sodium telluride Na2Te3 (Cmce) by r2SCANh => calculated minimum direct energy gap 1.227 eV
GaBO2S (Ima2) by HSE06@PBE => calculated minimum direct energy gap 3.382 eV
CdMg3S3Se3Zn2 (P31m) by PET-OMAD-S (machine-learned potential) => E_f -1.02 eV atom⁻¹
pyrochlore Hg2O7Ru2 by GGA-PBEsol => near-Fermi-level density of states (DOS, window half-width ≈ 0.4 eV) 0.677 states/eV per atom
tin silicide SnSi3 (P-4m2) by DFT-LDA => V/N 22.5 Å³ per atom
zinc tungsten oxide Zn6WO8 (Fm-3m), at 8 GPa by LDA (VWN) => calculated energy band gap 0.00 eV
magnesium cadmium zinc oxide Mg2CdZnO4 (Pm), +2% biaxial strain in the (001) plane, other dimensions held by SevenNet-l3i5 (machine-learned potential) => strain energy per atom 7.612 meV/atom, mean biaxial stress (tension positive) 4.391 GPa
Mn3GaN (Pm-3m), spins alternating (111) planes by GGA-PBE => V/N 11.0 Å³ per atom; vs measured: Mn3GaN (Pm-3m): volume 11.85 Å³/atom (diffraction)
InGaAlAs3 (P3m1), on the lattice of InGaAlP3 by GGA-PBEsol => mean NN distance 2.392 Å, avg. NN distance at the As site (4 neighbors) 2.426 Å
strontium hafnium tantalum oxide SrHfTa2O8 (Cm), +1.5% biaxial strain in the (001) plane, other dimensions held by GGA-PBEsol (remark: doubtful) => m_h* (harmonic average over directions) 2.857 m_e
Pb6S3Se2Te (P4/mmm) by BLYP => calculated energy band gap 0.49 eV
Se5Te (P2) by PET-OMAD-S+D3(BJ) (machine-learned potential) => energy difference ΔE with respect to the C2 arrangement having 33% dissimilar-atom pairs -9.367 meV/atom
nickel silicide NiSi2 (Fm-3m) by GGA-PBEsol => min. optical phonon freq. at Γ (imag. as negative) 310.2 cm^-1
Cd7S5Se2 (R3m) by GGA-PBEsol => E_f -0.60 eV atom⁻¹
cadmium zinc sulfide CdZnS2 (P-4m2), -1% uniaxial strain along [110] by GLLB-SC => m_h* (harmonic average over directions) 0.396 m_e
F2Ge (Fm-3m) by MS2 => V/N 13.4 Å³ per atom; vs measured: F2Ge (P212121): volume 16.73 Å³/atom (diffraction)
Ag3In3SnSb (Pmm2) by PET-OMAD-S (machine-learned potential) => E_f 0.07 eV atom⁻¹
manganese chromium sulfide MnCr2S4 (C2/m), +2.4% uniaxial strain along [010] by CHGNet 0.3.0 (machine-learned potential) => strain energy per atom 1.979 meV/atom, stress along the uniaxial loading direction (positive for tension) 1.666 GPa
NbCo2 intermetallic (Fd-3m) by GGA-PBEsol => length of lattice vector a 6.636 Å, ρ_calc 9.581 g/cc, mean NN distance 2.481 Å; vs measured: a = 6.784 Å (X-ray powder diffraction)
PtPd3Si4 (P4mm) by GGA-PBEsol => near-Fermi-level density of states (DOS, window half-width ≈ 0.2 eV) 0.222 states/eV per atom
MnPt2Al intermetallic (Fm-3m) by DFT-LDA => near-Fermi-level density of states (DOS, window half-width ≈ 0.2 eV) 0.528 states/eV per atom, average band velocity magnitude at E_F 5.959 10⁵ m/s, spin polarisation near the Fermi level -20.71 %, largest single-site spin moment (m_max) 3.600 Bohr magnetons
Co2PdPtCu4 intermetallic (P4mm) by LDA (VWN) => near-Fermi-level density of states (DOS, window half-width ≈ 0.2 eV) 0.777 states/eV per atom, spin polarisation near the Fermi level -52.34 %, largest single-site spin moment (m_max) 1.774 Bohr magnetons
lanthanum titanium indium oxide La2TiInO6 (R-3) by GGA-PBEsol => ρ_calc 6.842 g/cc, mean NN distance 2.100 Å, length of lattice vector a 5.807 Å, unit-cell edge length c 13.38 Å, avg. NN distance at the In site (6 neighbors) 2.153 Å
AsHTe3 (R-3) by vdW-DF-cx => near-Fermi-level density of states (DOS, window half-width ≈ 0.2 eV) 0.491 states/eV per atom